- ordered In0.875Ga0.125Se0.625S0.375 in #156, at p = 4.5 GPa: HSE06+D3 volume per atom 24.9 Å3/atom
- C6H5ClN2 in P-1, at 2 GPa: r2SCAN+D3(BJ)-ATM volume per atom 10.2 Å3/atom; vs experiment: C6H5ClN2 (P-1) at ambient pressure: volume = 12.61 Å³/atom (123 K, diffraction)
- PdGa4 in #68: r²SCAN (remark: doubtful) volume per atom 18.0 Å3/atom
- YPt2Sn2 in #139: GGA-PBEsol volume per atom 21.9 Å3/atom
- ScAgTe2 in #156: r²SCAN volume per atom 29.3 Å3/atom
- C4N5S3 in #2: r2SCAN+D3(BJ) volume per atom 13.5 Å3/atom; vs experiment: volume = 13.91 Å³/atom (293 K, diffraction)
- rock-salt HgO in Fm-3m, at 16 GPa: MS1 volume per atom 13.3 Å3/atom; vs experiment: HgO (Imm2) at ambient pressure: volume = 16.13 Å³/atom (diffraction)
- Pt2Co5Ni3 in P3m1, at 5 GPa: SevenNet-0 (machine-learned potential) volume per atom 11.8 Å3/atom
- LiAlSiGeO6 in #3, biaxially strained by -0.5% in the (010) plane: GGA-PBEsol volume per atom 13.9 Å3/atom
- MgIn2SeSTe2 in #1, P1 atomic arrangement with 67% mixed pairs: MACE-MPA-0+D3(BJ) (machine-learned potential) volume per atom 30.8 Å3/atom
- MnFe14Co in Cmmm, -0.5% uniaxial strain along [100]: MEAM (force field) volume per atom 11.7 Å3/atom
- ordered InAs0.5Sb0.5 in #115: r²SCAN volume per atom 31.8 Å3/atom
- TiAgCuAl in #216: GGA-PBEsol volume per atom 14.7 Å3/atom
- BaSr2Ti3O9 in #123, biaxially strained by -0.5% in the (100) plane: GGA-PBEsol volume per atom 12.0 Å3/atom
- Hf2ZrCo in #36, -1.6% [100] uniaxial strain: HISS volume per atom 19.5 Å3/atom
- 21H-carborundum: r²SCAN volume per atom 10.3 Å3/atom; vs experiment: SiC (R3m): volume = 10.33 Å³/atom (diffraction)
- Zn4S2SeTe in Pm, -1.6% biaxial strain in the (001) plane: Stillinger-Weber (force field) volume per atom 22.5 Å3/atom
- ordered NbReS2.5Te1.5 in #156, biaxially strained by +2% in the (0001) plane: r2SCAN+D3(BJ) volume per atom 21.2 Å3/atom
- Ru3Al2Si in #65, biaxially strained by +1.5% in the (100) plane: GGA-PBEsol volume per atom 13.1 Å3/atom
- Sn3SSeTe in #5, C2 atomic arrangement with 71% mixed pairs: GGA-PBEsol (remark: doubtful: it relaxed to a cell whose proportions differ from the given one's by over 8%) volume per atom 27.0 Å3/atom
- MnCo3Al2Ga2 in #123, P4/mmm atomic arrangement with 17% mixed pairs: MACE-MPA-0 (machine-learned potential) volume per atom 12.3 Å3/atom
- Zr4N3 in #65, biaxially strained by +2.4% in the (001) plane: r²SCAN volume per atom 14.3 Å3/atom
- FeGa2Al6 in #189, parallel (FM) spin order: BEEF-vdW volume per atom 15.8 Å3/atom
- WGeO4 in #123: PET-MAD-S 1.6 (machine-learned potential) volume per atom 9.9 Å3/atom
- ordered Mg0.25Cd0.75Se0.25Te0.75 in #156: HSE volume per atom 33.3 Å3/atom
- zinc-blende Si0.5Ge0.5, -1.2% [001] uniaxial strain: LDA volume per atom 20.6 Å3/atom
- AuTlI4 in #12, at p = 0.5 GPa: GGA-PBEsol volume per atom 37.1 Å3/atom
- NbVS2Se2 in #164: r2SCAN+rVV10 volume per atom 20.0 Å3/atom
- Pt7Pd2 in #162: GGA-PBEsol volume per atom 14.9 Å3/atom
- ScGe3BiTe6 in #160, at p = 6 GPa: r2SCAN+rVV10 volume per atom 26.1 Å3/atom
- ordered Rb1.5K0.5CuSb in #6: r²SCAN volume per atom 35.4 Å3/atom
- AgAu2Pb in #36: GGA-PBEsol volume per atom 20.0 Å3/atom